Compound; Space group; System; Functional; Remark; Result; experimental value
CaMnSSe; R3m, No. 160; -; DFT (PBEsol); not the ground state; total magnetic moment per atom 1.25 μB/atom; -
TaNbP4; Cm; -; WC; -; calculated band-gap energy 0.00 eV; -
Ca2TiSnO6; Pmm2, No. 25; -; DFT (PBE); doubtful; electron effective mass 1.31 m_e; -
HfVO4; Pmn2_1, No. 31; -; revTPSS; doubtful: it includes the strain energy of another functional's geometry; ΔE_f -2.83 eV/atom; -
cadmium diarsenide; Pna2_1, No. 33; -; HSE06@PBE; -; calculated smallest direct gap 1.329 eV; -
zirconium disulphide; P-3m1, No. 164; at p = 3 GPa; DFT-LDA; -; "Voigt–Reuss–Hill shear modulus 41.68 GPa; Young's modulus (Voigt–Reuss–Hill average) 103.2 GPa; elastic stiffness constant C11 168.1 GPa; elastic stiffness constant C12 37.65 GPa; elastic stiffness constant C13 25.04 GPa; elastic stiffness constant C33 99.68 GPa"; -
CdSnHg2Se4; Pmmm; -1.5% biaxial strain in the (001) plane; vdW-DF-cx; doubtful: the k-mesh, or the interpolation on it, may be too coarse; near-Fermi-level density of states (DOS, window half-width ≈ 0.2 eV) 0.185 states/eV per atom; -
B2 caesium bromide; -; -; r²SCAN+rVV10; -; calculated band-gap energy 5.25 eV; band gap = 7.3 eV (CsCl type, mostly low-temperature values)
Hf2P3I3; Pm, No. 6; +1.6% biaxial strain in (001), no Poisson relaxation; DFT-LDA; -; near-Fermi-level density of states (DOS, window half-width ≈ 0.2 eV) 0.186 states/eV per atom; -
2H-AlCuO2; -; -; DFT (PBE); without LO-TO splitting; ω_max(Γ) 812 cm^-1; AlCuO2 (delafossite, R-3m): highest zone-centre phonon = 767 cm⁻¹ (powder, Raman spectroscopy)
Pt2Se3Te; -; 2D sheet; PBE+D3(BJ); doubtful; CBM depth below vacuum 4.91 eV; -
LiMg7; P-6m2; -; CHGNet 0.3.0 (machine-learned potential); without LO-TO splitting; ω_max(Γ) 210 cm^-1; -
Zr3Sn; Fm-3m, No. 225; under uniaxial strain of +3% in the [111] direction; DFT (PBEsol); without LO-TO splitting; ω_max(Γ) 188 cm^-1; -
La2Cl3Br3; Pm, No. 6; under +1.8% shear between [010] and [001]; DFT (PBE); doubtful; orientationally averaged effective hole mass (harmonic average) 1.074 m_e; -
Ge3SeTe2; P-3m1, No. 164; -; DFT (PBEsol); -; volume 24.2 Å^3/atom; -
Mg5Zn3SSe7; R3m, No. 160; -; vdW-DF-cx; -; electron effective mass 0.16 m_e; -
Sr2PtSO6; C2/m, No. 12; -; DFT (PBE); -; calculated band-gap energy 1.97 eV; -
Al4As3Sb; Cm, No. 8; -; SevenNet-l3i5+D3(BJ) (machine-learned potential); without LO-TO splitting; ω_max(Γ) 353 cm^-1; -
ZrMoGeSi3; Amm2; -; DFT (PBE); -; ΔE_f -0.33 eV/atom; -
GeSi7; R3; -1% biaxial strain in the (0001) plane; Tersoff (force field); -; "total energy per atom referenced to zero strain 1.882 meV/atom; average of the two in-plane principal stresses (tension taken as positive) -1.623 GPa"; -
Na2MnF6; Fm-3m, No. 225; -; rVV10+U; -; maximum site-projected spin moment 2.894 Bohr magnetons; -
calcite-type iron(II) carbonate; -; -; DFT (PBE); -; "near-Fermi-level density of states (DOS, window half-width ≈ 0.2 eV) 0.865 states/eV per atom; spin polarization near the Fermi level -100 %; maximum site-projected spin moment 3.396 Bohr magnetons"; ordered moment = 5 μB (calcite type, for Fe, neutron diffraction)
Y2CdSe4; P-6m2, No. 187; -; DFT (PBEsol); -; "lattice parameter a 4.814 Å; unit cell dimension c 11.17 Å; theoretical density 4.490 g/cc; ⟨d_NN⟩ 2.683 Å"; -
LiCo11O17; R3m, No. 160; -; PBE+U; -; volume 11.3 Å^3/atom; -